{"formula": "K₂PdBr₂Cl₂", "sg": "Cmmm, #65", "xc": "the RPA on the volume (on PBEsol's orbitals)", "RPA equilibrium volume [Å3/atom]": 30.33}
{"formula": "antifluorite Na₂O", "xc": "the RPA on the volume (on PBEsol's orbitals)", "RPA equilibrium volume [Å3/atom]": 14.11, "observed": "volume = 14.25 Å³/atom (diffraction)"}
{"formula": "Cs₄RbAgBi₂", "sg": "R-3m, #166", "xc": "the RPA on the volume (on PBEsol's orbitals)", "RPA equilibrium volume [Å3/atom]": 46.26}
{"formula": "SnS₂", "sg": "Fd-3m, #227", "xc": "the RPA on the volume (on PBEsol's orbitals)", "RPA equilibrium volume [Å3/atom]": 22.95}
{"formula": "SiB₃", "sg": "P2/m, #10", "xc": "the RPA on the volume (on PBEsol's orbitals)", "RPA equilibrium volume [Å3/atom]": 10.23}
{"formula": "Rb2BaSnTe4", "sg": "I-42m", "xc": "the RPA on the volume (on PBEsol's orbitals)", "RPA equilibrium volume [Å3/atom]": 39.04}
{"formula": "RbLiMgI₄", "sg": "I-4, #82", "xc": "the RPA on the volume (on PBEsol's orbitals)", "RPA equilibrium volume [Å3/atom]": 41.24}
{"formula": "Li4GeO4", "sg": "Cmcm", "xc": "the RPA on the volume (on PBEsol's orbitals)", "RPA equilibrium volume [Å3/atom]": 9.59, "observed": "volume = 9.60 Å³/atom (diffraction)"}